DFT results

| Formula | Space group | System | Method | Remark | Result | measured |
|---|---|---|---|---|---|---|
| Mo6SiGe | Pm-3 | superlattice with 1/1 periodicity | DFT (LDA) | - | E_form -0.29 eV/atom | - |
| cristobalite-type boron phosphate | - | - | DFT-PBE | - | calculated energy gap 7.47 eV | - |
| niobium tetratelluride | P4/mcc | - | PET-OMat-S (machine-learned potential) | - | average volume per atom 30.0 A^3/atom | volume 28.88 Å³/atom (diffraction) |
| HfTiWMoSi4 | Pm | superlattice with 2/2 periodicity | DFT-PBEsol | - | average volume per atom 15.1 A^3/atom | - |
| Bi2S3 | - | sheet, two layers, parallel, S over S | HSE06@PBE | - | calculated energy gap 1.56 eV | - |
| Al2SeS | - | 2D sheet, parallel-stacked bilayer, Se on top of Al | PBE+D3(BJ) | doubtful | ionization potential 5.87 eV | - |
| InGaS2 | - | 2D sheet, bilayer, 0° twist, S at the hollow site | PBE+D3(BJ) | doubtful | conduction band minimum below the vacuum level 4.22 eV | - |
| InGaTe2 | - | 2D sheet, 2L, parallel orientation, Te eclipsing Te | HSE06@PBE | - | calculated min. direct gap 1.718 eV | - |
| InLiO | P4/mmm | - | DFT-PBE | - | a 3.027 Å; unit-cell parameter c 4.514 Å; theoretical density 5.530 g/cc; mean nearest-neighbour distance 2.179 Å; Li–neighbour distance averaged over the 4 closest atoms 2.141 Å | - |
| WTiIr2 | Pmm2 | - | DFT-PBEsol | - | calculated energy gap 0.00 eV | - |
| Bi3N4 | - | 2D sheet | DFT-PBE | doubtful: it includes the strain energy of another functional's geometry | E_form 1.12 eV/atom | - |
| Al2Ga2P3As | Amm2 | superlattice with 1/1 periodicity | HSE06@PBE | - | calculated energy gap 2.08 eV | - |